Calculated properties

Calculations on orthorhombic CoAg₃ [Pmm2] (-3% [100] uniaxial strain) with PBEsol yield a volume of 15.1 Å³/atom.
With PBE, we obtain for VAl5 [R-3c] a density of states within about 0.4 eV of the Fermi level of 0.388 states/eV per atom.
Calculations on SrMn2Al2O7 [C2/c] with PBE+U yield a lattice constant a of 13.77 Å, a lattice constant b of 9.132 Å, a lattice constant c of 5.748 Å and a β of the conventional cell of 104.4 °.
Calculations on rhombohedral ordered ScIn₀.₅Al₀.₅O₃ [R3] (P = 2 GPa) with HSE03 yield a calculated band gap of 5.36 eV.
Calculations on cubic perovskite LaAlO₃ with LAK (remark: doubtful) yield a hole mass (harmonic mean over directions) of 0.935 m_e.
Calculations on monoclinic ordered Mg₀.₅Zn₀.₅Se₀.₇₅Te₀.₂₅ [Pm] with PET-OMAD-S (machine-learned potential) yield a bulk modulus of 49 GPa.
With SevenNet-0 (machine-learned potential), we obtain for Eu3GaO [Pm-3m] a shear modulus (Hill average) of 26.66 GPa, a Young's modulus (Hill average) of 69.58 GPa, an elastic constant C11 of 104.0 GPa, an elastic constant C12 of 37.29 GPa, an elastic constant C44 of 22.93 GPa and a Poisson's ratio (Hill average) of 0.305.
Calculations on cubic ZnTe (P = 1 GPa) with HSE06@PBE yield a calculated smallest direct gap of 2.019 eV. Measurements on ZnTe (F-43m) at ambient pressure find a band gap of 2.26 eV (bulk).
Calculations on trigonal TiSnSi₂O₈ [P3] (at the lattice parameters of GeSnSi₂O₈) with PBE yield a calculated smallest direct gap of 3.652 eV.
Calculations on Zr2N2O [I4/mmm] with MACE-MPA-0 (machine-learned potential) yield a formation energy of -2.07 eV/atom.
Calculations on Y2Re4GaGeC2 [Amm2] with PET-OMat-S (machine-learned potential) yield a shear modulus (Hill average) of 60.81 GPa and a Young's modulus (Hill average) of 164.4 GPa.
With r²SCAN, we obtain for trigonal Pb₃Se₂Te [P3̄m1] ((0001) plane strained biaxially by -1.5%) a volume of 30.5 Å³/atom.
Calculations on trigonal Nb₂Si₃C₅ [P3m1] with PBE yield a volume of 12.0 Å³/atom.
With revPBE, we obtain for trigonal ordered Al₀.₅Ga₀.₅N [P3m1] a formation energy of -0.93 eV/atom.
Calculations on cubic SrSnO₃ with PBEsol yield an electron effective mass of 0.17 m_e.
Calculations on AuRuC2O6 [R-3] with WC yield a density of states within about 0.2 eV of the Fermi level of 0.515 states/eV per atom, a spin polarisation near the Fermi level of -63.75 % and a largest spin moment on one atom of 0.511 μB.
Calculations on CrVCN [Cm] with revTPSS (remark: not the ground state) yield a magnetic moment of 0.00 μB/atom.
Calculations on wurtzite BeSe [P63mc] with PBEsol+D3 yield a volume of 16.7 Å³/atom.
Calculations on trigonal ordered Hf₀.₅Zr₀.₅S₁.₅Se₀.₅ [P3m1] ((0001) plane strained biaxially by +3.6%) with optB88-vdW yield a lowest optical phonon at the zone centre (negative if imaginary) of 21.69 cm⁻¹.
Calculations on LaCu [Pnma] with r²SCAN (remark: doubtful) yield a density of states within about 0.2 eV of the Fermi level of 0.595 states/eV per atom.
Calculations on orthorhombic LuCr₄Si₂ [Pnnm] with PBE yield a largest spin moment on one atom of 0.000 μB.
Calculations on orthorhombic HNiS₂ [Cmcm] with LDA (VWN) yield a density of states within about 0.2 eV of the Fermi level of 0.317 states/eV per atom.
With PET-OMat-S (machine-learned potential), we obtain for cubic LiAg₂Ge [Fm3̄m] a shear modulus (Hill average) of 19.17 GPa, a Young's modulus (Hill average) of 52.36 GPa, an elastic constant C11 of 71.03 GPa, an elastic constant C12 of 61.77 GPa, an elastic constant C44 of 44.15 GPa and a Poisson's ratio (Hill average) of 0.365.
With PBE0@PBE, we obtain for SnSi3O8 [Fmm2] a calculated smallest direct gap of 6.026 eV.
With PBEsol, we obtain for rhombohedral GeSi₂N₄ [R3m] (P = 4 GPa) a volume of 8.8 Å³/atom.
With MACE-MPA-0 (machine-learned potential), we obtain for corundum-type Mg₄Ta₂O₉ ((112̄0) plane strained biaxially by -2.4%) a volume of 10.8 Å³/atom. In experiments on unstrained Mg4Ta2O9 (P-3c1), the volume is 10.82 Å³/atom (diffraction).
With PBEsol, we obtain for orthorhombic FeNi₃B₂ [Fmm2] (remark: not the ground state) a volume of 8.5 Å³/atom.
With PET-OMAD-S (machine-learned potential), we obtain for monoclinic ordered Sn₀.₂₅Ge₀.₇₅S [Pm] (-0.5% [100] uniaxial strain) a volume of 20.7 Å³/atom.
With PBE+D3(BJ), we obtain for hexagonal ordered AlSe₀.₅S₀.₅ [P6̄m2] a formation energy of -0.78 eV/atom.
With r²SCAN, we obtain for cubic BaZrO3 [Pm-3m] a volume of 15.0 Å³/atom. In experiments on it, the volume is 14.73 Å³/atom (diffraction).
With r2SCAN+D3(BJ), we obtain for SrGa2Al2 [Imm2] (remark: doubtful: it includes the strain energy of another functional's geometry) a formation energy of -0.38 eV/atom.
With rev-vdW-DF2, we obtain for trigonal TaMoSTe₃ [P3m1] (-1.2% [11̄00] uniaxial strain) a volume of 24.0 Å³/atom.